1. Ba2 Cu1 P2 Pd1 (No. 187), (11-20) surface, film thickness 8.3 Å: HSE06 (remark: doubtful: it includes the strain energy of another functional's geometry) γ_surf 0.76 J/m^2
2. BaGaAl (P4/nmm), In substituting for Ga, 1 in 8: r2SCAN average of the 4 shortest interatomic distances from the doping site 2.876 Å, per-atom volume change ΔV/V_0 1.585 %
3. MoAs2 (molybdenum diarsenide) (No. 12): HSE06 near-Fermi-level density of states (DOS, window half-width ≈ 0.4 eV) 0.214 states/eV per atom
4. TiRhPtCu (P-1): PET-OMat-S (machine-learned potential) cell volume per atom 14.1 Å^3/atom
5. Ag3 Sc1 Zn2 (No. 194), (10-10) surface, film thickness 7.7 Å: r2SCAN mean distance to the closest neighbouring atom 2.648 Å, slab thickness between the outermost nuclei 7.008 Å, separation of the closest pair of atoms 2.534 Å
6. Co1 Fe3 Mn1 (No. 8): MACE-MPA-0 (machine-learned potential) (remark: without LO-TO splitting) highest Γ-point phonon frequency 258 cm-1
7. Ga2 In4 Sr3 (No. 12), (0 1 0) surface, film thickness 9.7 Å: HSE06 (remark: doubtful: it includes the strain energy of another functional's geometry) γ_surf 0.72 J/m^2
8. Co2 Si1 Zn1, thin film exposing the (110) face, ~11 Å thick, indexed on the ordered crystal's axes, outermost Co replaced by Ni: HSEsol (remark: doubtful) workfunction 4.71 eV
9. GeSe (germanium(II) selenide) (No. 156): r2SCAN-L computed E_gap 0.29 eV [observed: GeSe (Pnma): band gap = 1.0 eV (single crystal, optical absorption)]
10. Mo2 Si8 V1 W1 (No. 35): PET-OMat-S (machine-learned potential) Hill shear modulus 152.2 GPa, E_VRH 363.3 GPa, Poisson's ratio (Hill) 0.194, v_L (polycrystal) 7.731 km s⁻¹, transverse acoustic velocity v_T in polycrystalline form 4.765 km s⁻¹, Debye temperature from elastic constants 658.1 K
11. Mo3 S5 Te3 Zr1 (No. 156), arsenic substituting for sulfur (As_S) (site 4 of 5), site fraction 1/20: r2SCAN+D3(BJ) near-Fermi-level density of states (DOS, window half-width ≈ 0.4 eV) 0.220 states/eV per atom, electron spin polarization in an energy window around E_F 20.13 %, largest single-site spin moment (m_max) 0.296 μB
12. In3 Pt1 Ti12 (No. 123): r2SCAN unit-cell parameter a 4.121 Å, lattice parameter c 16.45 Å
13. Ta2NbMoCo8 (P3m1), neutral Co vacancy (site 1 of 4), 36-atom cell, from the pure elements: PBEsol energy of formation 2.10 eV
14. Ca1 La1 N4 (No. 5), neutral lanthanum-on-calcium antisite defect (La_Ca), pure-element reservoirs, 24-atom supercell: HSE06 (remark: doubtful: it includes the strain energy of another functional's geometry) energy of formation -1.42 eV
15. Mg3Au2InGe3 (Cm): r2SCAN near-Fermi-level density of states (DOS, window half-width ≈ 0.4 eV) 0.296 states/eV per atom
16. Pd5 Pt4 Zn1 (No. 47), (1 1 0) surface, film thickness 6.7 Å: PBEsol γ_surf 1.75 J/m^2